rhombohedral magnesium cyanamide (R-3m), Sn at the Mg position, 1 in 8 by HSE06 → calculated maximum bandgap in the neighbourhood of the Fermi energy 3.025 eV, calculated HOMO-LUMO energy gap ΔEHL 3.025 eV
rhombohedral ZnBe3S3Se (R3m), Te at the Se position, 1 in 4 by r²SCAN → calculated maximum bandgap in the neighbourhood of the Fermi energy 1.405 eV, calculated HOMO-LUMO energy gap ΔEHL 1.405 eV
monoclinic gallium niobate (C2/m), Sn at the Ga position, 1 in 6 by HSE06 → calculated maximum bandgap in the neighbourhood of the Fermi energy 3.887 eV, calculated HOMO-LUMO energy gap ΔEHL 1.408 eV, total magnetic moment per cell 1 μ_B, maximum spin magnetic moment on a single atom 0.432 μ_B
Bi4Sb2S2Te7 (P1), Sn substituting for Bi (site 3 of 4), 1 in 8 by vdW-DF-cx → calculated maximum bandgap in the neighbourhood of the Fermi energy 0.234 eV, calculated HOMO-LUMO energy gap ΔEHL 0.000 eV
triclinic Cs2H2SSe (P1) by WC → calculated maximum bandgap in the neighbourhood of the Fermi energy 2.932 eV, calculated HOMO-LUMO energy gap ΔEHL 2.932 eV
triclinic Ga8Te3SeS4 (P1), neutral Te self-interstitial, 32-atom cell by PBE0-1/3 → calculated maximum bandgap in the neighbourhood of the Fermi energy 2.195 eV, calculated HOMO-LUMO energy gap ΔEHL 2.195 eV
orthorhombic ordered PbSe0.4Te0.6 (Immm) by r²SCAN → calculated maximum bandgap in the neighbourhood of the Fermi energy 0.826 eV, calculated HOMO-LUMO energy gap ΔEHL 0.826 eV
orthorhombic V3SrO7 (Pmmn), Cl at the O position (2-fold site), 1 in 28 by DD-r2SCANH → calculated maximum bandgap in the neighbourhood of the Fermi energy 4.021 eV, calculated HOMO-LUMO energy gap ΔEHL 4.021 eV, total magnetic moment per cell 13 μ_B, maximum spin magnetic moment on a single atom 1.831 μ_B
rhombohedral tin disulfide (R-3m), B at the Sn position (site 1 of 2), 1 in 12 by HSE06 → calculated maximum bandgap in the neighbourhood of the Fermi energy 1.296 eV, calculated HOMO-LUMO energy gap ΔEHL 1.296 eV, total magnetic moment per cell 1 μ_B, maximum spin magnetic moment on a single atom 0.400 μ_B [measured: undoped SnS2 (2H polytype, hexagonal layered, P-3m1): band gap = 2.25 eV (single crystal, 300 K, FTIR optical absorption)]
monoclinic SnPb5Te6 (P2/m), neutral Pb on the Te site (site 4 of 4), 24-atom cell by HSE06 → calculated maximum bandgap in the neighbourhood of the Fermi energy 0.377 eV, calculated HOMO-LUMO energy gap ΔEHL 0.000 eV
stannite copper cadmium tin sulfide (I-42m), Hg at the Cu position, 1 in 8 by HSE06 → calculated maximum bandgap in the neighbourhood of the Fermi energy 0.790 eV, calculated HOMO-LUMO energy gap ΔEHL 0.000 eV [measured: undoped Cu2CdSnS4 (tetragonal, I-42m): band gap = 1.38 eV]
orthorhombic Bi2Ca2O7 (Imma) by r²SCAN → calculated maximum bandgap in the neighbourhood of the Fermi energy 1.001 eV, calculated HOMO-LUMO energy gap ΔEHL 1.001 eV
orthorhombic CdCu2SiSe4 (Pmn21), Te at the Cu position, 1 in 8 by DD-RSH-CAM → calculated maximum bandgap in the neighbourhood of the Fermi energy 1.125 eV, calculated HOMO-LUMO energy gap ΔEHL 1.125 eV, total magnetic moment per cell 1 μ_B, maximum spin magnetic moment on a single atom 0.318 μ_B
monoclinic CsH6AsC2Se2 (C2/c), neutral missing Cs atom, 48-atom cell by DD-RSH-CAM (remark: doubtful: the k-mesh, or the interpolation on it, may be too coarse) → calculated maximum bandgap in the neighbourhood of the Fermi energy 3.250 eV, calculated HOMO-LUMO energy gap ΔEHL 0.584 eV, maximum spin magnetic moment on a single atom 0.276 μ_B
monoclinic silver tricyanomethanide (Cm), Co at the Ag position, 1 in 4 by LDA → calculated maximum bandgap in the neighbourhood of the Fermi energy 0.724 eV, calculated HOMO-LUMO energy gap ΔEHL 0.724 eV
barytocalcite CaBaC2O6, P at the O position (site 4 of 4), 1 in 24 by CAM-B3LYP (remark: doubtful: the cell isn't fully relaxed) → calculated maximum bandgap in the neighbourhood of the Fermi energy 5.189 eV, calculated HOMO-LUMO energy gap ΔEHL 5.189 eV, total magnetic moment per cell 1 μ_B, maximum spin magnetic moment on a single atom 0.242 μ_B
cubic ordered Mg0.75Cd0.25S (P-43m), Se at the S position, 1 in 16 by HSE06 → calculated maximum bandgap in the neighbourhood of the Fermi energy 3.623 eV, calculated HOMO-LUMO energy gap ΔEHL 3.623 eV
2H-barium nickelate by DD-r2SCANH → calculated maximum bandgap in the neighbourhood of the Fermi energy 3.729 eV, calculated HOMO-LUMO energy gap ΔEHL 3.729 eV
triclinic selenium disulfide (P1) by rVV10 → calculated maximum bandgap in the neighbourhood of the Fermi energy 1.206 eV, calculated HOMO-LUMO energy gap ΔEHL 1.206 eV
CsKIn2I4 (P2/m), neutral K-on-In antisite (site 2 of 2), 32-atom cell by DD-RSH-CAM → calculated maximum bandgap in the neighbourhood of the Fermi energy 3.842 eV, calculated HOMO-LUMO energy gap ΔEHL 3.842 eV
Tl2Cu2ZrS4 (C2/m), neutral S-on-Cu antisite, 27-atom cell by HSE06 (remark: doubtful) → calculated maximum bandgap in the neighbourhood of the Fermi energy 0.789 eV, total magnetic moment per cell 0.265 μ_B, maximum spin magnetic moment on a single atom 0.032 μ_B
rhombohedral indium(III) sulfide (R-3c), Se at the S position, 1 in 24 by HISS → calculated maximum bandgap in the neighbourhood of the Fermi energy 1.901 eV, calculated HOMO-LUMO energy gap ΔEHL 1.901 eV [measured: undoped In2S3 (I41/amd): band gap = 1.96 eV]
cubic CrCaNaH6 (F-43m) by HSE06 → calculated maximum bandgap in the neighbourhood of the Fermi energy 4.132 eV, calculated HOMO-LUMO energy gap ΔEHL 4.132 eV, maximum spin magnetic moment on a single atom 2.261 μ_B
rhombohedral ScAsO3 (R3m) by HSE06 → calculated maximum bandgap in the neighbourhood of the Fermi energy 5.657 eV, calculated HOMO-LUMO energy gap ΔEHL 5.657 eV